We ran an optimally tuned hybrid with spin-orbit coupling on Cu3Mg2SbO6 (space group C2/m) and found that its calculated energy gap is 3.10 eV.
We ran an optimally tuned hybrid (PBE-based, with a spin-orbit correction) on ZnAl6As4Se4 (space group I-42m) and found that its calculated energy difference ΔE$_{g}$ between the smallest direct and fundamental band gaps using the optimally tuned (OT) hybrid is 0.00 eV.
We ran DFT-r2SCAN on MoNiP8 (space group P-31c) and found that its volumetric mass density is 4.53 g/cm^3, its E$_{compound}$ − E$_{competing}$ phases is 17 meV per atom, its E$_{coh}$ is 4.05 eV atom⁻¹ and its density of states at the Fermi level is 0.14 per eV per atom.
We ran r²SCAN+rVV10 on CdO$_{3}$Ra$_{2}$ (space group C2/c) and found that its volumetric mass density is 8.40 g/cm^3, its E$_{compound}$ − E$_{competing}$ phases is 1 meV per atom and its E$_{coh}$ is 4.38 eV atom⁻¹.
When PaPt (space group Cmcm) is calculated with DFT-r2SCAN, the volumetric mass density is 15.78 g/cm^3, the E$_{compound}$ − E$_{competing}$ phases is 27 meV per atom, the E$_{coh}$ is 6.98 eV atom⁻¹ and the density of states at the Fermi level is 1.39 per eV per atom.
We ran DFT-HSE06 on F$_{6}$GeHg (space group R-3) and found that its calculated smallest direct gap is 4.96 eV and its calculated SOC-corrected band gap is 4.81 eV.
We ran DFT-r2SCAN on MoO$_{8}$Sb$_{2}$ (space group P2/c) and found that its volumetric mass density is 4.63 g/cm^3, its E$_{compound}$ − E$_{competing}$ phases is 56 meV per atom and its E$_{coh}$ is 4.64 eV atom⁻¹.
When an indium-on-germanium substitution (InGe) in As$_{4}$Ge$_{5}$ (space group Pnma) is calculated with r²SCAN, against HSE06's band edges, the In acceptor level above the valence band maximum is 0.48 eV and the depth ΔE of the deepest defect level from the closer of E$_{c}$ and E$_{v}$ is 0.48 eV.
When C$_{6}$LiNa$_{5}$O$_{12}$ (space group P-1) is calculated with r²SCAN+rVV10, the net magnetization is 0.00 Bohr magnetons per atom.
When Ba3LaRu2Ta2O12 (space group P-4m2) is calculated with DFT-r2SCAN, the net magnetization is 0.05 Bohr magnetons per atom.
We ran DFT-r2SCAN on P$_{2}$Zr (space group P4/nmm) and found that its net magnetization is 0.00 Bohr magnetons per atom.
When Ge$_{4}$Na$_{3}$Pd$_{4}$ (space group I-43m) is calculated with DFT-r2SCAN, the net magnetization is 0.00 Bohr magnetons per atom.
When MgSe$_{2}$Sn (space group Pnma) is calculated with r²SCAN+rVV10, the formation energy per atom is -0.92 eV atom⁻¹.
We ran DFT-r2SCAN on K$_{7}$LiSi$_{8}$ (space group Pa-3) and found that its net magnetization is 0.00 Bohr magnetons per atom.
When the (0001) surface of Rb7Sc15S18 (space group R-3) is calculated with DFT-PBEsol, the γ$_{surf}$ is 0.07 J m⁻².
When Be8Ge8BiP15 (space group P1) is calculated with r²SCANh, the cell volume per atom is 17.9 A^3/atom.
We ran DFT-PBEsol on the (110) surface plane of Ru$_{7}$Sb$_{2}$Si$_{2}$Zr$_{4}$ (space group Cmm2) and found that its work function Φ is 3.78 eV.
When the (10-1) surface plane of FMg$_{16}$N$_{23}$Sb$_{8}$ (space group P1) is calculated with DFT-r2SCAN, the γ$_{surf}$ is 1.42 J m⁻².
When the (110) surface of Y2Ir3Al9 (space group Cmcm) is calculated with DFT-r2SCAN, the work function Φ is 4.42 eV.
We ran DFT-r2SCAN on a neutral nitrogen vacancy defect (VN) in beta-N$_{4}$Si$_{3}$ (N-rich growth conditions) and found that its formation enthalpy is 5.81 eV.
We ran DFT-r2SCAN on the (101) surface plane of BeCu$_{2}$S$_{4}$Sn (space group I-4) and found that its γ$_{surf}$ is 0.53 J m⁻².
When MnN$_{2}$Rb (space group Cmce) is calculated with DFT-r2SCAN, the net magnetization is 0.00 Bohr magnetons per atom.
We ran r²SCAN+rVV10 on the (110) surface of Tl4SiCS6 (space group P-1) and found that its γ$_{surf}$ is 0.27 J m⁻².
We ran DFT-r2SCAN on In$_{2}$Ni$_{3}$Sb (space group P6/mmm) and found that its incompressibility is 118 GPa.
When LaO$_{3}$Y (space group R3c) is calculated with HSEsol, the cell volume per atom is 15.3 A^3/atom.
When Ba$_{2}$F$_{4}$O$_{3}$W (space group Cc) is calculated with r²SCAN+rVV10, the calculated energy gap is 4.25 eV.
When Bi$_{2}$MgTe$_{4}$ (space group Fd-3m) is calculated with r²SCAN+rVV10, the formation energy per atom is -0.42 eV atom⁻¹.
We ran TASK on GaO$_{6}$Sc$_{3}$ (space group Ia-3) and found that its calculated smallest vertical gap minus fundamental gap at the TASK level is 0.00 eV.
When O$_{5}$Sr$_{2}$W (space group Pnma) (start: r²SCAN) is calculated with G₀W₀@r²SCAN, the lowest direct E$_{g}$^QP (G0W0 from r2SCAN) is 4.99 eV and the difference between the direct and fundamental band gaps (G0W0 from r2SCAN) is 0.00 eV. In the lab, O5Sr2W (Pna21) shows a band gap of 4.0 eV (powder, UV-vis diffuse reflectance).
We ran DFT-r2SCAN on MoTc$_{2}$V$_{6}$ (space group P-3m1) and found that its cell volume per atom is 13.6 A^3/atom.
When Au$_{2}$N$_{2}$Ta$_{3}$ (space group P6$_{3}$/mmc) is calculated with DFT-r2SCAN, the cell volume per atom is 13.7 A^3/atom.
We ran DFT-r2SCAN on AcGdO$_{6}$U (space group P2$_{1}$/m) and found that its modulus of rigidity is 60 GPa and its elastic modulus (E) is 159 GPa.